{"compound": "defect chalcopyrite CdIn2Te4", "space_group": "No. 82", "method": "SCAN", "atomic volume [Å^3/atom]": 35.9, "experiment": "volume 34.10 Å³/atom (diffraction)"}
{"compound": "NaI", "space_group": "Fm-3m", "method": "revPBE", "atomic volume [Å^3/atom]": 37.3, "experiment": "volume 33.90 Å³/atom (diffraction)"}
{"compound": "L12 FeNi3", "space_group": "No. 221", "method": "DFT-r2SCAN", "atomic volume [Å^3/atom]": 10.8, "experiment": "volume 11.14 Å³/atom (diffraction)"}
{"compound": "indium antimonide (InSb)", "method": "DFT-HSE06", "atomic volume [Å^3/atom]": 35.1, "experiment": "volume 33.85 Å³/atom (diffraction)"}
{"compound": "AgPd(IO3)3", "space_group": "No. 2", "method": "optB86b-vdW", "atomic volume [Å^3/atom]": 15.3, "experiment": "volume 15.61 Å³/atom (173 K, diffraction)"}
{"compound": "Ba2V2Te2O11", "space_group": "No. 11", "method": "revPBE+D3", "atomic volume [Å^3/atom]": 16.4, "experiment": "volume 16.18 Å³/atom (293 K, diffraction)"}
{"compound": "CdI2-type VCl2", "space_group": "P-3m1", "method": "HSE06+D3", "atomic volume [Å^3/atom]": 20.6}
{"compound": "sodium titanium oxide (Na2Ti3O7)", "space_group": "No. 11", "method": "SCAN", "atomic volume [Å^3/atom]": 12.0, "experiment": "volume 12.16 Å³/atom (diffraction)"}
{"compound": "α-ThSi2-type LaSi2", "space_group": "No. 141", "method": "DFT-PBE", "atomic volume [Å^3/atom]": 21.8}
{"compound": "SrO2", "space_group": "I4/mmm", "method": "rev-vdW-DF2", "atomic volume [Å^3/atom]": 14.0, "experiment": "volume 13.76 Å³/atom (diffraction)"}
{"compound": "zincblende BeS", "method": "PBE+D3", "atomic volume [Å^3/atom]": 14.0}
{"compound": "Tl2CeP2S7", "space_group": "No. 14", "method": "DFT-r2SCAN", "atomic volume [Å^3/atom]": 26.4, "experiment": "volume 25.06 Å³/atom (175 K, diffraction)"}